1. Sn2ZrS3Te3 in P3m1: r2SCAN+rVV10 cell volume per atom 27.5 Å³/atom
2. WPSe$_5$ in C2/c, monoclinic: HSE06 calculated band gap 0.00 eV
3. Fe$_3$Pt$_2$Ni in P3m1, trigonal: HSE06 formation energy from the elements -0.18 eV atom⁻¹
4. ScNi$_2$TaO$_6$ in R3, rhombohedral: PBEsol+SOC highest spin magnetic moment among all atomic sites 1.369 μ_B, maximum magnitude of the site-projected orbital moment 0.128 μ_B
5. HfZr$_2$N$_2$ in Immm, orthorhombic: HSE06 compression modulus 206 GPa
6. NpRh$_2$Ge$_2$ in I4/mmm, tetragonal, +1.5% biaxial strain in the (110) plane: PBEsol lattice parameter a 4.062 Å, lattice parameter c 10.58 Å, density ρ 11.19 g/cm^3, avg. NN distance r$_{NN}$ 2.580 Å, distance from neptunium to the closest atom in its first coordination shell 3.115 Å, longest Np–neighbour distance in the first coordination sphere 3.335 Å
7. In5Ga2ScN8 in P3m1: HSE06 calculated band gap 1.32 eV
8. Ge$_5$S$_3$Se$_6$Te in P3m1, trigonal: rev-vdW-DF2 density ρ 5.232 g/cm^3, avg. NN distance r$_{NN}$ 2.563 Å, lattice parameter a 3.556 Å, lattice parameter c 30.74 Å, mean bond length between the Ge site and its 6 nearest neighbours 2.589 Å
9. ScCr2AlO6 in R3: PBEsol cell volume per atom 9.8 Å³/atom
10. CdLaAu2Zn2 in P-3m1: PBEsol (remark: doubtful: it relaxed to a cell whose proportions differ from the given one's by over 8%; without LO-TO splitting) ω$_{max}$(Γ) 176 cm-1
11. A15 V3Pt in Pm-3n, at 4.5 GPa: r2SCAN DOS within ~0.2 eV of E$_F$ 1.350 states/eV per atom
12. HfMnPd$_6$ in P4/mmm, tetragonal: PET-OMat-S (machine-learned potential) formation energy from the elements -0.58 eV atom⁻¹
13. Cs$_2$RbCoO$_6$ in Fm$\bar{3}$m, cubic: PET-OMat-S (machine-learned potential) lowest q = 0 optical phonon frequency ν$_{opt}$ (minus sign if imaginary) -191.6 cm-1
14. beta-SnSe in Cmcm, +2% uniaxial strain along [001]: r2SCAN+rVV10 cell volume per atom 26.8 Å³/atom; vs experiment: unstrained SnSe (Fm-3m): volume = 27.27 Å³/atom (diffraction)
15. Rb$_2$CuBrCl$_2$I in Amm2, orthorhombic: PET-OMat-S (machine-learned potential) (remark: not the ground state) formation energy from the elements -1.33 eV atom⁻¹
16. NbW2Pt2Al4 in C222, at 8 GPa: LDA (remark: doubtful: the average over energy may be far from the value at the Fermi level itself, and can even change the other way) DOS within ~0.2 eV of E$_F$ 0.690 states/eV per atom
17. CaY$_3$Al$_8$ in R3m, rhombohedral: rVV10 DOS within ~0.4 eV of E$_F$ 0.543 states/eV per atom
18. GeH$_3$BCl$_5$PSn in P2$_1$/m, monoclinic, at 1 GPa: r2SCAN+D3(BJ) lattice parameter a 8.139 Å, unit-cell parameter b 6.818 Å, lattice parameter c 10.30 Å, density ρ 2.442 g/cm^3, avg. NN distance r$_{NN}$ 1.865 Å, mean bond length between the Sn site and its 4 nearest neighbours 2.336 Å
19. Mg$_2$Hg$_2$S$_3$Se in Cmm2, orthorhombic: B1WC calculated band gap 1.86 eV
20. Ti$_2$Sb$_2$TeSe in Imm2, orthorhombic, at 1 GPa: r2SCAN cell volume per atom 22.1 Å³/atom
21. SiO$_2$ in P6$_3$22, hexagonal: r2SCAN calculated smallest valence-to-conduction band gap at the same k-point 6.207 eV; vs experiment: SiO2 (P42/mnm): optical gap = 8.75 eV (single crystal, 290 K, optical absorption threshold)
22. In3Al2B2N7 in I4mm, at 3 GPa: r2SCAN lattice parameter a 3.212 Å, lattice parameter c 27.51 Å, density ρ 6.061 g/cm^3, avg. NN distance r$_{NN}$ 1.776 Å, distance from boron to the closest atom in its first coordination shell 1.357 Å, longest B–neighbour distance in the first coordination sphere 1.540 Å
23. SmTi$_2$AlN in P4/mmm, tetragonal, at 1.5 GPa: PBEsol lattice parameter a 4.163 Å, lattice parameter c 4.674 Å, density ρ 5.885 g/cm^3, avg. NN distance r$_{NN}$ 2.305 Å, distance from samarium to the closest atom in its first coordination shell 2.337 Å, longest Sm–neighbour distance in the first coordination sphere 2.337 Å
24. Li$_6$MoO$_6$ in R$\bar{3}$, rhombohedral: PBEsol static dielectric constant κ 18.3